Calculated properties

formula; symmetry; method; remark; result; lab value
WTaC₂; P-6, No. 174; GGA-PBEsol; -; "ρ_calc 14.17 g/cc; average nearest-neighbour interatomic distance 2.108 Å; a-axis length 5.216 Å; c-axis length 5.802 Å; avg. distance from W to its 6 NNs 2.146 Å"; -
In₃GaSbP₃; Amm2, No. 38; GGA-PBEsol; -; "ρ_calc 5.003 g/cc; average nearest-neighbour interatomic distance 2.486 Å; a-axis length 4.203 Å; b-axis length 8.368 Å; c-axis length 11.87 Å; avg. distance from Sb to its 4 NNs 2.681 Å"; -
Cs2PbSnI6; P4/mmm; GGA-PBE; -; "ρ_calc 4.378 g/cc; average nearest-neighbour interatomic distance 3.423 Å; a-axis length 6.355 Å; c-axis length 12.71 Å; avg. distance from I to its 2 NNs 3.177 Å"; -
NiPtTe4; C2/m; PBE+D3(BJ); -; "ρ_calc 9.187 g/cc; average nearest-neighbour interatomic distance 2.605 Å; a-axis length 12.28 Å; b-axis length 3.954 Å; c-axis length 6.844 Å; angle between the a and c axes of the conventional cell 123.8 °"; -
Ga4Al2SbP2N3; Pm; GGA-PBEsol; -; "ρ_calc 4.718 g/cc; average nearest-neighbour interatomic distance 2.062 Å; a-axis length 6.460 Å; b-axis length 3.443 Å; c-axis length 8.841 Å; angle between the a and c axes of the conventional cell 90.93 °"; -
In₆Te₂SeS₃; Cm, No. 8; PBE+D3(BJ); -; "ρ_calc 5.206 g/cc; average nearest-neighbour interatomic distance 2.637 Å; a-axis length 7.034 Å; b-axis length 12.18 Å; c-axis length 8.651 Å; angle between the a and c axes of the conventional cell 105.6 °"; -
CdZn₂TeSe₂; P3m1, No. 156; GGA-PBE; -; "ρ_calc 5.295 g/cc; average nearest-neighbour interatomic distance 2.565 Å; a-axis length 4.273 Å; c-axis length 10.49 Å; avg. distance from Se to its 4 NNs 2.606 Å; avg. distance from Te to its 4 NNs 2.647 Å"; -
InGaP₂; Pmn2₁, No. 31; GGA-PBEsol; -; "ρ_calc 4.528 g/cc; average nearest-neighbour interatomic distance 2.396 Å; a-axis length 3.989 Å; b-axis length 8.020 Å; c-axis length 5.650 Å; avg. distance from Ga to its 4 NNs 2.375 Å"; -
HfZrSi2SeS; Imm2; GGA-PBEsol; -; "ρ_calc 7.053 g/cc; average nearest-neighbour interatomic distance 2.616 Å; a-axis length 4.987 Å; b-axis length 4.988 Å; c-axis length 16.54 Å; avg. distance from Zr to its 9 NNs 2.760 Å"; -
Zr₆C₅N; P-31m, No. 162; GGA-PBEsol; -; "ρ_calc 6.845 g/cc; average nearest-neighbour interatomic distance 2.313 Å; a-axis length 5.689 Å; c-axis length 5.378 Å; avg. distance from N to its 6 NNs 2.304 Å; avg. distance from C to its 6 NNs 2.329 Å"; -
Ga₂Al₂Sb₃As; Fmm2, No. 42; GGA-PBEsol; -; "ρ_calc 4.818 g/cc; average nearest-neighbour interatomic distance 2.544 Å; a-axis length 8.522 Å; b-axis length 8.524 Å; c-axis length 12.03 Å; avg. distance from Sb to its 4 NNs 2.651 Å"; -
YLuO3; R3c; GGA-PBEsol; -; "ρ_calc 7.494 g/cc; average nearest-neighbour interatomic distance 2.183 Å; a-axis length 5.683 Å; avg. distance from Y to its 6 NNs 2.282 Å"; -
TiW; Pm-3m; GGA-PBEsol; -; "ρ_calc 12.43 g/cc; average nearest-neighbour interatomic distance 2.719 Å; avg. distance from W to its 8 NNs 2.719 Å; avg. distance from Ti to its 8 NNs 2.719 Å"; -
YPt₅; P6/mmm, No. 191; GGA-PBEsol; -; "ρ_calc 16.61 g/cc; average nearest-neighbour interatomic distance 2.721 Å; a-axis length 5.276 Å; c-axis length 4.415 Å; avg. distance from Pt to its 6 NNs 2.664 Å"; -
Cs₂AgBiI₄Br₂; I4/mmm, No. 139; GGA-PBEsol; -; "ρ_calc 5.194 g/cc; average nearest-neighbour interatomic distance 3.102 Å; a-axis length 8.427 Å; c-axis length 11.26 Å; avg. distance from Br to its 2 NNs 2.814 Å; avg. distance from I to its 2 NNs 2.979 Å"; -
CoRh₃Ag₂Cu₂; P1, No. 1; GGA-PBEsol; -; "ρ_calc 10.91 g/cc; average nearest-neighbour interatomic distance 2.541 Å; a-axis length 4.596 Å; b-axis length 5.370 Å; c-axis length 5.385 Å; avg. distance from Co to its 12 NNs 2.658 Å"; -
gamma-silicon nitride; Fd-3m, No. 227; GGA-PBE; -; "ρ_calc 3.946 g/cc; average nearest-neighbour interatomic distance 1.816 Å; a-axis length 7.788 Å; avg. distance from Si to its 4 NNs 1.856 Å"; density = 4.012 g/cm³ (γ (cubic spinel), polycrystal), a = 7.738 Å (cubic spinel (gamma), powder, quoted from earlier experiment)
HfGe₂TiO₈; I-4, No. 82; GGA-PBEsol; doubtful; "ρ_calc 7.024 g/cc; avg. distance from Ge to its 4 NNs 1.783 Å"; -
Ga₂Al₂Sb₃P; P3m1, No. 156; GGA-PBEsol; -; "ρ_calc 4.607 g/cc; average nearest-neighbour interatomic distance 2.540 Å; a-axis length 4.204 Å; c-axis length 13.89 Å; avg. distance from P to its 4 NNs 2.475 Å; avg. distance from Sb to its 4 NNs 2.624 Å"; -
chalcopyrite zinc silicon phosphide; I-42d, No. 122; GGA-PBE; -; "ρ_calc 3.340 g/cc; average nearest-neighbour interatomic distance 2.298 Å; a-axis length 5.417 Å; c-axis length 10.53 Å; avg. distance from Si to its 4 NNs 2.270 Å"; density = 3.35 g/cm³ (chalcopyrite, pycnometric), a = 5.4, c = 10.44 Å
MgZnCd₂O₄; Cmc2₁, No. 36; r²SCAN; -; "ρ_calc 5.624 g/cc; average nearest-neighbour interatomic distance 2.025 Å; a-axis length 6.779 Å; b-axis length 12.02 Å; c-axis length 5.486 Å; avg. distance from Zn to its 4 NNs 1.985 Å"; -
TiSiCO₆; P2, No. 3; GGA-PBE; -; "ρ_calc 2.495 g/cc; average nearest-neighbour interatomic distance 1.514 Å; a-axis length 4.789 Å; b-axis length 5.568 Å; c-axis length 5.120 Å; angle between the a and c axes of the conventional cell 116.3 °"; -
CsKAgSbCl6; F-43m; GGA-PBEsol; -; "ρ_calc 3.496 g/cc; average nearest-neighbour interatomic distance 2.849 Å; a-axis length 10.53 Å; avg. distance from Cs to its 12 NNs 3.722 Å; avg. distance from K to its 12 NNs 3.722 Å"; -
SnGeSi₈C₁₀; Pm, No. 6; GGA-PBEsol; -; "ρ_calc 4.021 g/cc; average nearest-neighbour interatomic distance 1.901 Å; a-axis length 5.453 Å; b-axis length 3.145 Å; c-axis length 13.04 Å; angle between the a and c axes of the conventional cell 98.02 °"; -
Pt₃Te₂Se₄; C2/m, No. 12; PBE+D3(BJ); -; "ρ_calc 9.958 g/cc; average nearest-neighbour interatomic distance 2.573 Å; a-axis length 6.703 Å; b-axis length 11.61 Å; c-axis length 4.957 Å; angle between the a and c axes of the conventional cell 91.03 °"; -
MgCd₂Zn₃O₆; C2, No. 5; GGA-PBE; -; "ρ_calc 5.483 g/cc; average nearest-neighbour interatomic distance 2.032 Å; a-axis length 10.67 Å; b-axis length 4.787 Å; c-axis length 6.759 Å; angle between the a and c axes of the conventional cell 108.2 °"; -
Hf₂GeSiO₈; Imm2, No. 44; GGA-PBEsol; -; "ρ_calc 7.653 g/cc; average nearest-neighbour interatomic distance 1.861 Å; a-axis length 6.441 Å; b-axis length 6.511 Å; c-axis length 6.062 Å; avg. distance from Hf to its 6 NNs 2.062 Å"; -
KPb₃; Pm-3m, No. 221; GGA-PBEsol; -; "ρ_calc 8.941 g/cc; average nearest-neighbour interatomic distance 3.514 Å; a-axis length 4.969 Å; avg. distance from K to its 12 NNs 3.514 Å; avg. distance from Pb to its 12 NNs 3.514 Å"; -
Y3BiSe4; Pm-3m; GGA-PBEsol; -; "ρ_calc 6.690 g/cc; average nearest-neighbour interatomic distance 2.907 Å; a-axis length 5.814 Å; avg. distance from Bi to its 6 NNs 2.907 Å; avg. distance from Y to its 6 NNs 2.907 Å"; -
HfZrTi2O8; C222; GGA-PBE; -; "ρ_calc 5.238 g/cc; average nearest-neighbour interatomic distance 1.998 Å; a-axis length 5.537 Å; b-axis length 10.20 Å; c-axis length 5.537 Å; avg. distance from Hf to its 6 NNs 2.073 Å"; -
Cd₄S₂TeSe; I-42m, No. 121; GGA-PBEsol; -; "ρ_calc 5.375 g/cc; average nearest-neighbour interatomic distance 2.591 Å; a-axis length 6.065 Å; c-axis length 12.10 Å; avg. distance from Se to its 4 NNs 2.629 Å; avg. distance from Te to its 4 NNs 2.771 Å"; -
CaMg₃Cl₈; C2/m, No. 12; PBE+D3(BJ); -; "ρ_calc 2.331 g/cc; average nearest-neighbour interatomic distance 2.533 Å; a-axis length 11.67 Å; b-axis length 7.476 Å; c-axis length 8.713 Å; angle between the a and c axes of the conventional cell 132.0 °"; -